{"formula": "monoclinic NSe", "sg": "P2_1/c", "xc": "evGW0@r2SCAN", "theoretical electronic band gap [eV]": 2.21}
{"formula": "Li3In2", "sg": "R-3m", "case": "-0.5% biaxial strain in the (0001) plane", "xc": "PBEsol", "theoretical electronic band gap [eV]": 0.00}
{"formula": "monoclinic La2Ta2C3", "sg": "C2/m", "xc": "vdW-DF2", "theoretical electronic band gap [eV]": 0.00}
{"formula": "tetragonal Rb3NbO8", "sg": "I-42m", "xc": "r²SCAN", "theoretical electronic band gap [eV]": 3.33}
{"formula": "orthorhombic WSe2F2", "sg": "Cmcm", "xc": "HSE06", "theoretical electronic band gap [eV]": 1.41}
{"formula": "cubic Zn3CuO", "sg": "Pm-3m", "case": "fixed Ni3CuO cell", "xc": "LDA", "theoretical electronic band gap [eV]": 0.00}
{"formula": "rhombohedral TiSe2", "sg": "R-3m", "xc": "HSEsol", "theoretical electronic band gap [eV]": 0.00, "measured": "TiSe2 (1T, normal state (1x1x1), P-3m1): band gap 0.08 eV (300 K, ARPES)"}
{"formula": "wurtzite CdS", "sg": "P6_3mc", "case": "biaxially strained by -1% in the (10-10) plane", "xc": "LDA (VWN)", "theoretical electronic band gap [eV]": 0.94, "measured": "unstrained CdS (greenockite, P63mc): band gap 2.4 eV"}
{"formula": "MgCoCuZn", "sg": "Pmmm", "xc": "AM05", "theoretical electronic band gap [eV]": 0.00}
{"formula": "orthorhombic MgAg2GeSe4", "sg": "Fmm2", "xc": "PBEsol", "remark": "doubtful: the gap is so narrow that the bands may be crossed or inverted", "theoretical electronic band gap [eV]": 0.09}
{"formula": "monoclinic SOBr2", "sg": "P2_1/c", "case": "at p = 1 GPa", "xc": "DD-PBE0", "theoretical electronic band gap [eV]": 3.85}
{"formula": "hexagonal La2YScO6", "sg": "P-6m2", "case": "-3% [0001] uniaxial strain", "xc": "HSE06", "theoretical electronic band gap [eV]": 3.03}
{"formula": "monoclinic C14H14I6Sn", "sg": "Cc", "xc": "B3PW91", "theoretical electronic band gap [eV]": 1.63}
{"formula": "tetragonal Zr2O", "sg": "P4_2/mnm", "xc": "HSE06", "theoretical electronic band gap [eV]": 0.00}
{"formula": "triclinic Ag4Al5", "sg": "P-1", "xc": "HSE12s+SOC", "theoretical electronic band gap [eV]": 0.00}
{"formula": "monoclinic C14H8S2", "sg": "P2_1/c", "case": "at p = 8 GPa", "xc": "GW (G0W0 from PBEsol)", "theoretical electronic band gap [eV]": 2.97}
{"formula": "In2Si2P3Br3", "case": "2D sheet, fixed Al2Si2P3Br3 cell", "xc": "r²SCAN", "theoretical electronic band gap [eV]": 1.71}
{"formula": "zircon-type LuVO4", "sg": "I4_1/amd", "case": "-1% [110] uniaxial strain", "xc": "DD-PBE0", "theoretical electronic band gap [eV]": 4.93, "measured": "LuVO4 (I41/amd): optical gap 3.76 eV (at an unstated temperature, by optical absorption, on a single crystal)"}
{"formula": "orthorhombic UWB4", "sg": "Cmmm", "case": "(001)-plane biaxial strain: +3%, cell clamped out of plane", "xc": "AM05+SOC", "theoretical electronic band gap [eV]": 0.00}
{"formula": "CdTiO3", "sg": "Pnma", "case": "-0.8% uniaxial strain along [001]", "xc": "evGW0@r2SCAN", "theoretical electronic band gap [eV]": 3.84, "measured": "unstrained CdTiO3 (Pnma): band gap 2.8 eV (powder, diffuse reflectance)"}
{"formula": "tetragonal Lu3PdNi2", "sg": "P4/mmm", "case": "(100)-plane biaxial strain: +2%, cell clamped out of plane", "xc": "PBEsol", "theoretical electronic band gap [eV]": 0.00}
{"formula": "orthorhombic TlCrO2Cl2", "sg": "Pmm2", "case": "AFM stacking of FM (100) layers", "xc": "HSE06", "theoretical electronic band gap [eV]": 2.78}
{"formula": "orthorhombic Fr9Bi2Sb", "sg": "Immm", "case": "biaxially strained by -2.25% in the (010) plane", "xc": "HSE06", "theoretical electronic band gap [eV]": 0.16}
{"formula": "orthorhombic La3Pd4Cu4", "sg": "Immm", "xc": "PBEsol", "theoretical electronic band gap [eV]": 0.00}
{"formula": "cubic GaS", "sg": "Fm-3m", "xc": "WC", "theoretical electronic band gap [eV]": 0.00, "measured": "GaS (phase not stated): band gap 2.5 eV (indirect, bulk)"}
{"formula": "tetragonal Sc3Ni2Ag", "sg": "P4/mmm", "xc": "mBEEF", "theoretical electronic band gap [eV]": 0.00}
{"formula": "cubic WO3", "xc": "r2SCAN0", "theoretical electronic band gap [eV]": 2.64, "measured": "WO3 (monoclinic): band gap 2.6 eV (approximate value)"}
{"formula": "monoclinic C7H6N2", "sg": "P2_1", "xc": "SCAN+rVV10", "theoretical electronic band gap [eV]": 3.59}
{"formula": "tetragonal LaSc3Co4Ge2Si2", "sg": "I4mm", "xc": "HSE06", "theoretical electronic band gap [eV]": 0.00}
{"formula": "tetragonal Pd4Mg3Al", "sg": "P4/mmm", "case": "P4/mmm site ordering, fraction of unlike pairs = 33%", "xc": "HSE12s", "theoretical electronic band gap [eV]": 0.00}
{"formula": "rhombohedral Mo6Co", "sg": "R-3m", "case": "at p = 1.5 GPa", "xc": "HSE06", "theoretical electronic band gap [eV]": 0.00}
{"formula": "β-O", "sg": "R-3m", "xc": "rVV10+SOC", "theoretical electronic band gap [eV]": 1.14}